Simulation summary

Al₈P₄As₃Sb (P3m1), -0.75% uniaxial deformation along [11-20] by DFT (PBEsol) → V/N 22 Å3/atom
ScAuTe₂ (I-42d) by hybrid DFT (HSE06) → formation energy from the elements -0.7 eV/atom
ZrHfB₄ (P6/mmm), keeping the HfTaB₄ lattice by DFT (r2SCAN) → density of states within about 0.2 eV of the Fermi energy 0.089 states/eV per atom
SnGe (Pmna), +2% uniaxial deformation along [010] by DFT (r2SCAN) → density of states within about 0.2 eV of the Fermi energy 0.075 states/eV per atom, total energy per atom referenced to zero strain 3.015 meV per atom, uniaxial stress σ (positive in tension) 1.645 GPa
tetragonal Pt₂Si by DFT (r2SCAN) (remark: without LO-TO splitting) → maximum zone-center phonon frequency (no LO-TO splitting) 333 1/cm
InZr₄AlC₂ (P-6m2) by DFT (PBEsol) → density of states within about 0.2 eV of the Fermi energy 0.312 states/eV per atom, modulus of rigidity (Hill average) 93.66 GPa, VRH-averaged elastic modulus E 226.7 GPa, single-crystal elastic constant C11 272.7 GPa, single-crystal elastic constant C12 65.72 GPa, single-crystal elastic constant C13 65.77 GPa
Bi₂CuRuO₆ (R3), pressurized to 6 GPa by DFT (PBEsol) (remark: not the ground state) → change in cell volume -10.40 %
LaZn₄Ba (F-43m) by BEEF-vdW → formation energy from the elements -0.2 eV/atom
Ga₂Se₃ (I4₁md), ε_biax = +2.4% in the (001) plane by hybrid DFT (HSE06) → V/N 29 Å3/atom; vs lab value: unstrained Ga2Se3 (Cc): volume = 24.56 Å³/atom (diffraction)
ZrInSi2 (P4/mmm) by PET-OMAD-S (machine-learned potential) → single-crystal elastic constant C44 63.41 GPa, Hill-averaged Poisson ratio 0.382
TaLiO₂ (P6₃/mmc) by DFT (PBEsol) → hole eff. mass (directional harmonic avg.) 0.649 m0, modulus of rigidity (Hill average) 115.4 GPa, VRH-averaged elastic modulus E 283.1 GPa, single-crystal elastic constant C11 478.7 GPa, single-crystal elastic constant C12 119.2 GPa, single-crystal elastic constant C13 48.72 GPa
Si7Ge9 (P3m1) by DFT (LDA) → V/N 21 Å3/atom
MgGeP₂O₈ (C2/m) by DFT (r2SCAN) → V/N 10 Å3/atom
ScYCTe (P-6m2) by DFT (r2SCAN) → V/N 20 Å3/atom
Mg6La4CuAg (Fmm2) by SevenNet-l3i5 (machine-learned potential) (remark: doubtful: it relaxed to a cell whose proportions differ from the given one's by over 8%) → lowest optical-branch frequency at the BZ center (negative for an imaginary mode) -54.36 1/cm
NbTa₂Si₆ (C222) by DFT (r2SCAN) → formation energy from the elements -0.5 eV/atom
PbMnRb₂S₄ (I-42m) by hybrid DFT (HSE06) (remark: not the ground state) → highest Γ-point phonon frequency of the simulation cell 325.4 1/cm, maximum local spin moment 4.516 Bohr magnetons
Zn₂CsBO₃Cl₂ (R32), ε_biax = -0.5% in the (0001) plane by DFT (r2SCAN) → lowest optical-branch frequency at the BZ center (negative for an imaginary mode) 33.93 1/cm
Na₂RbBN₂ (I4/mmm) by PET-MAD-S 1.6 (machine-learned potential) → lowest optical-branch frequency at the BZ center (negative for an imaginary mode) 112.2 1/cm
Cu2ScInS3Te (P1) by r2SCAN+SOC → effective mass of electrons 0.34 m0
Au2Cu2TiS4 (I-42m) by GW (G₀W₀@r2SCAN) → theoretical minimum vertical band gap 1.292 eV
Al₂ZnTa (I-4m2) by SevenNet-0 (machine-learned potential) → compression modulus 136 GPa
L10 CuAu (P4/mmm) by WC (remark: doubtful) → mean Fermi velocity ⟨vF⟩ 9.390 10⁵ m/s
SrMgS2O8 (R-3), +3% biaxial strain in the (0001) plane, other dimensions held by hybrid DFT (HSE06) (remark: without LO-TO splitting) → maximum zone-center phonon frequency (no LO-TO splitting) 1191 1/cm
L12 Co₃Ta, ε_biax = +0.75% in the (001) plane by DFT (PBEsol) → V/N 12 Å3/atom; vs lab value: unstrained Co3Ta (Pm-3m): volume = 12.36 Å³/atom (diffraction)
Ca2SSe (R3m) by BLYP → theoretical minimum vertical band gap 2.925 eV
Sr2ZnO2ClBr (I4mm) by PBEsol+D3 → V/N 18 Å3/atom
Hg₂BeTeSe₂ (Cmc2₁) by hybrid DFT (HSE06) → theoretical energy gap 1.2 eV
Sn₃HfS₈ (P2) by DFT (PBEsol) → formation energy from the elements -0.6 eV/atom
BaSeBr (Immm), keeping the BaSBr lattice by HSE03 → theoretical minimum vertical band gap 2.537 eV
Rb2LuScS4 (P-3m1) by DFT (PBEsol) → θD^el 301.7 K
RbCsTeF₆ (P3), ε_biax = -1% in the (0001) plane by r2SCAN+SOC → theoretical minimum vertical band gap 5.062 eV